{"compound": "ZrNbCN", "space_group": "P4/mmm", "system": "ordered P4/mmm structure with 67% unlike-atom pairs", "method": "PET-OMAD-S (machine-learned potential)", "volume per atom [Å^3/atom]": 11.5}
{"compound": "CaCd2PSb", "space_group": "P3m1", "method": "PBEsol", "elastic constant C44 [GPa]": 23.90}
{"compound": "rock-salt zirconium nitride", "method": "PBEsol", "remark": "without LO-TO splitting", "highest phonon wavenumber at q = 0 (without LO–TO splitting) [1/cm]": 500}
{"compound": "theta-alumina", "space_group": "C2/m", "system": "+1.5% (001) biaxial strain", "method": "PET-OMat-S (machine-learned potential)", "strain energy per atom [meV/atom]": 5.415, "mean in-plane normal stress in the tension-positive convention [GPa]": 5.920}
{"compound": "Ga2AlAsSb2", "space_group": "P3m1", "system": "+1.5% (0001) biaxial strain", "method": "r2SCAN", "strain energy per atom [meV/atom]": 4.784, "mean in-plane normal stress in the tension-positive convention [GPa]": 1.833}
{"compound": "YGaN2", "space_group": "P-4m2", "method": "PBEsol", "hole effective mass m_h* harmonically averaged over directions [mₑ]": 1.373}
{"compound": "WSbCl", "space_group": "P-6m2", "method": "rev-vdW-DF2", "ΔH_f [eV per atom]": 0.16}
{"compound": "B2 nickel monoaluminide", "space_group": "Pm-3m", "system": "-1.6% [001] uniaxial strain", "method": "WC", "DOS within ~0.2 eV of E_F [states/eV per atom]": 0.421, "average Fermi velocity [10⁵ m/s]": 7.302}
{"compound": "D022 niobium trialuminide", "system": "+3.6% [001] uniaxial strain", "method": "PBEsol", "remark": "without LO-TO splitting", "highest phonon wavenumber at q = 0 (without LO–TO splitting) [1/cm]": 361}
{"compound": "ZrO2", "space_group": "P42/nmc", "method": "RPBE", "volume per atom [Å^3/atom]": 11.8, "expt.": "volume 11.16 Å³/atom (diffraction)"}
{"compound": "Zr3Mo3GaSn", "space_group": "R3", "method": "PBEsol", "a-axis lattice constant [Å]": 7.430, "unit cell dimension c [Å]": 8.985, "ρ_calc [g/cm^3]": 8.698, "average distance from each atom to its closest neighbor [Å]": 2.644, "minimum first-shell coordination distance d_min of Sn [Å]": 2.885, "longest Sn–neighbour distance in the first coordination sphere [Å]": 3.002}
{"compound": "BiNbTe4", "space_group": "Imma", "system": "+1% (010) biaxial strain", "method": "PBEsol", "volume per atom [Å^3/atom]": 32.7}
{"compound": "K2TeOF4", "space_group": "Cmcm", "system": "pressure: 1.5 GPa", "method": "PET-OMat-S (machine-learned potential)", "volume per atom [Å^3/atom]": 17.8, "expt.": "K2TeOF4 (Cmcm) at ambient pressure: volume 17.95 Å³/atom (diffraction)"}
{"compound": "cuprite-type silver oxide", "method": "LAK", "calculated lowest direct bandgap [eV]": 0.362, "expt.": "band gap 1.2 eV (300 K)"}
{"compound": "In3SbSe3Te3", "space_group": "Pm", "method": "PBE+D3(BJ)", "lowest ω_opt(Γ) (< 0 if imaginary) [1/cm]": 40.28}
{"compound": "nickel(II) sulfide", "space_group": "P4_2/mmc", "method": "PET-OMat-S (machine-learned potential)", "elastic constant C44 [GPa]": 11.27, "Voigt-Reuss-Hill Poisson ratio ν_VRH": 0.402, "longitudinal sound speed in the polycrystalline material [km/s]": 5.426, "S-wave velocity of the polycrystalline material [km/s]": 2.200, "elastic Debye temperature θ_D [K]": 295.4, "expt.": "NiS (P63/mmc): Debye temperature 373 K (calorimetric, low-temperature heat capacity)"}